| compound | space group | system | theory | remark | computed energy band gap [eV] | expt. |
|---|---|---|---|---|---|---|
| GaIn2P3 | I-4m2, #119 | -3% biaxial strain in the (110) plane, other dimensions held | HSE06@PBE | - | 1.88 | - |
| open-framework elemental silicon (Si24) | Cmcm, #63 | -2.25% biaxial strain in the (001) plane, other dimensions held | PBEsol | - | 0.31 | unstrained Si (Si24, orthorhombic, Cmcm): band gap 1.3 eV (direct, approximate value) |
| sodium lanthanum titanate (NaLaTi2O6) | Amm2, #38 | +2.4% biaxial strain in the (010) plane | PBE | - | 2.10 | - |
| Sn4C9Si3 | P3m1 | - | r2SCAN+SOC | - | 0.00 | - |
| N5Nb2Ta2Ti | R3m, #160 | at 8 GPa | PBE | - | 0.00 | - |
| cadmium monoxide (CdO) | - | 2D form, +2.4% biaxial strain in its plane | PBE+D3(BJ) | - | 0.00 | - |
| CrSb | P63/mmc | on the lattice of TiSb | r2SCAN+rVV10 | - | 0.00 | unstrained CrSb (P63/mmc): band gap 0 eV (metallic, no gap) |
| ordered Si0.5Ge0.5 | Pmma, #51 | +3% biaxial strain in the (010) plane, other dimensions held | PBEsol | - | 0.00 | Si0.5Ge0.5 (alloy, amorphous): optical gap 1.45 eV (film, hydrogenated a-Si,Ge:H, about 50 at.% Ge, glow discharge, Tauc plot) |
| cubic strontium titanium trioxide | - | - | WC | - | 1.72 | band gap 3.25 eV (perovskite, indirect) |
| aluminium nitride (AlN) | - | - | GW (G0W0@PBE) | - | 5.65 | band gap 6.2 eV (adamantine, 300 K) |
| Au2Sb | Fd-3m, #227 | - | HSE06+D3(BJ) | - | 0.00 | - |
| ordered ZrS1.5Se0.5 | - | 2D form, on the lattice of Mo2S3Se | LDA | - | 0.00 | - |
| Ge3MgO7 | C2, #5 | - | SCAN | - | 3.48 | - |
| GaP4Y3 | Pm-3m, #221 | - | MS2 | - | 0.00 | - |
| GeHfO6Sr2 | Fm-3m, #225 | on the lattice of Sr2HfSnO6 | HSE06@PBE | - | 4.99 | - |
| Ge4SiSn | Imm2, #44 | -2% biaxial strain in the (001) plane | PBEsol | - | 0.00 | - |
| CMn2ReSn | P4/mmm, #123 | +1% biaxial strain in the (001) plane | PBE | - | 0.00 | - |
| elemental selenium (Se) | P3_121, #152 | -3% biaxial strain in the (0001) plane | r2SCAN+rVV10 | - | 0.79 | unstrained Se (P3121): band gap 1.74 eV |
| 3C-carborundum | F-43m, #216 | +0.75% biaxial strain in the (110) plane | HSE06@PBE | - | 2.21 | unstrained SiC (3C, F-43m): band gap 2.36 eV (approximate) |
| B2 RuV | - | - | LDA | - | 0.00 | band gap 0 eV (CsCl type, a metal, no gap) |
| CrMnTe2 | Pmma, #51 | started as Pmma | PBEsol | - | 0.00 | - |
| TiW | Pm-3m | - | RPBE | - | 0.00 | - |
| m-zirconium(IV) oxide | - | - | GW (G0W0@PBE) | - | 5.10 | band gap 5.5 eV |
| HfSnPtSe6 | P3m1 | -1% uniaxial strain along [1-100] | LDA | - | 0.00 | - |
| gallium mononitride (GaN) | - | +0.75% biaxial strain in the (0001) plane | PBE | - | 1.64 | unstrained GaN (wurtzite, P63mc): band gap 3.4 eV (at Γ) |
| 4H-Ba0.5Sr0.5MnO3 | - | +3% biaxial strain in the (0001) plane | HSEsol | not the ground state | 2.26 | - |
| nantokite (copper monochloride) | - | - | AM05 | - | 0.62 | band gap 3.31 eV |
| rutile vanadium(IV) oxide | - | at 5 GPa | LDA | - | 0.00 | VO2 (phase not stated) at ambient pressure: optical gap 0.6 eV (threshold of d-d transitions, semiconducting phase, optical absorption) |
| AgBrClLi | P4/mmm, #123 | +2.4% biaxial strain in the (100) plane | PBE | - | 1.14 | - |
| zinc-blende ZnS | F-43m, #216 | - | PBE+D3(BJ) | - | 2.37 | band gap 3.7 eV (sphalerite, 0 K) |
| ordered GeSe0.875Te0.125 | C2/m, #12 | - | r2SCAN+rVV10 | - | 0.00 | - |
| AgNi2Sn | Fm-3m, #225 | +3% uniaxial strain along [111] | WC | - | 0.00 | - |